| Crystal | Space group | System | Functional | Remark | Result | experimental value |
|---|---|---|---|---|---|---|
| BaIrNiCu | R3m | (11-20) surface, 8.4 Å film | r2SCAN meta-GGA | - | DOS near EF (about ±0.2 eV) 0.908 states/eV per atom | - |
| IrPt4Pd3 | I4/mmm | - | HSE06 hybrid DFT | - | DOS near EF (about ±0.2 eV) 1.061 states/eV per atom | - |
| CoAg2Cu2 | I4/mmm | - | GGA-PBEsol | - | DOS near EF (about ±0.2 eV) 0.757 states/eV per atom; spin polarization near the Fermi level -61.84 %; maximum local spin moment 1.478 μB | - |
| tetragonal Ni₅PdPt₄ | P4/mmm | (101) surface plane, film thickness 10.6 Å | r2SCAN meta-GGA | - | DOS near EF (about ±0.2 eV) 0.818 states/eV per atom; spin polarization near the Fermi level -49.74 %; maximum local spin moment 1.151 μB | - |
| tetragonal ZnAu₂Y₃ | P4/mmm | - | HSEsol | - | DOS near EF (about ±0.2 eV) 0.522 states/eV per atom | - |
| hexagonal Ag₆LaSr₂ | P6/mmm | - | GGA-PBEsol | - | DOS near EF (about ±0.2 eV) 0.522 states/eV per atom; GH 18.39 GPa; VRH-averaged elastic modulus E 49.21 GPa; stiffness matrix element C11 97.06 GPa; stiffness matrix element C12 64.72 GPa; stiffness matrix element C13 33.15 GPa | - |
| L10 NiFe | P4/mmm | - | mBEEF | - | DOS near EF (about ±0.2 eV) 0.590 states/eV per atom; mean magnitude of the group velocity on the Fermi surface 5.173 10⁵ m/s; spin polarization near the Fermi level -50.87 %; maximum local spin moment 2.832 μB | NiFe (alloy, Fm-3m): ordered moment 2.6 μB (for Fe, neutron diffuse scattering) |
| cubic GaZnPdRh | F-43m | (110) surface plane, film thickness 8.5 Å | vdW-DF3-opt1 | doubtful | DOS near EF (about ±0.2 eV) 0.398 states/eV per atom | - |